Computed values

HSE06 predicts that trigonal Rh₂In₃ in #164 has a calculated band-gap energy of 0.00 eV.
PBEsol gives orthorhombic silver dicyanamide in #62 (+3% biaxial strain in the (001) plane, other dimensions held) a calculated min. direct gap of 3.575 eV.
MACE-MPA-0 (machine-learned potential) gives Li5PO in P4/mmm a softest optical mode frequency at q = 0 (negative if unstable) of 172.2 1/cm.
PBEsol predicts that Co4Pd3Pt2 in C2/m (on the lattice of Co4Pd3Ni2) has an average nearest-neighbor distance ⟨dNN⟩ of 2.473 Å and an avg. NN distance at the Pt site (12 neighbors) of 2.581 Å.
PBEsol gives tetragonal Fe₅CoRh₂ in #139 (-1.5% biaxial strain in the (001) plane) a unit-cell edge length a of 5.696 Å, a c-axis length of 5.912 Å, a theoretical density of 9.419 g cm⁻³, an average nearest-neighbor distance ⟨dNN⟩ of 2.498 Å, a min. Fe–1NN distance of 2.498 Å and a maximum distance from Fe to its first-shell neighbors of 2.498 Å.
In the lab, ScAlO3 (Pnma) shows a volume of 9.30 Å³/atom (283 K, diffraction). LDA gives hexagonal scandium aluminate in #194 an atomic volume of 10.8 A^3/atom.
HSE06 gives Cd3AsCl3 in Pm a calculated band-gap energy of 1.56 eV.
r2SCAN+D3(BJ) predicts that triclinic C₄H₁₂F₄O₂Se₂Sn₂ in #2 (at 8 GPa) has a calculated band-gap energy of 3.65 eV.
SCAN+rVV10 predicts that Al2Ti2O7 in C2/m has an atomic volume of 11.3 A^3/atom.
PET-OMat-S (machine-learned potential) predicts that orthorhombic Ca₂LiAuIn₄ in #38 has an atomic volume of 24.6 A^3/atom.
HSE06+D3 predicts that orthorhombic carbon ditelluride in #60 (-1.6% biaxial strain in the (001) plane) has a calculated band-gap energy of 1.43 eV.
MACE-MPA-0 (machine-learned potential) gives orthorhombic V₂MnGa in #40 a formation energy of -0.21 eV/atom.
r2SCAN-L gives orthorhombic TaSe₅ in #63 a calculated band-gap energy of 0.00 eV.
LDA gives trigonal NbNi₂Cu₃Al₂ in #156 an electronic density of states near the Fermi level (within about 0.2 eV) of 0.506 states/eV per atom.
r²SCAN predicts that tetragonal Pd₂CuSn in #123 has an atomic volume of 15.4 A^3/atom.
Experiment gives TiS (R-3m) a volume of 14.86 Å³/atom (diffraction). GFN1-xTB (tight binding) gives TiS in P-6m2 an atomic volume of 15.6 A^3/atom.